{"compound": "MgHg3Te4", "space_group": "P-43m", "method": "r2SCAN+rVV10", "pressure coefficient of the highest-frequency mode [cm-1/GPa]": 10.8, "mode Grüneisen parameter of the highest-frequency phonon": 1.81, "lowest Grüneisen parameter among modes from 50 cm-1 upward": 1.4, "modulus of volume elasticity [GPa]": 42}
{"compound": "zinc blende GaN", "method": "r²SCAN", "pressure coefficient of the highest-frequency mode [cm-1/GPa]": 4.2, "mode Grüneisen parameter of the highest-frequency phonon": 1.50, "lowest Grüneisen parameter among modes from 50 cm-1 upward": 1.5, "modulus of volume elasticity [GPa]": 197, "experimental value": "GaN (P63mc): bulk modulus 210 GPa (isotropic average of measured elastic constants)"}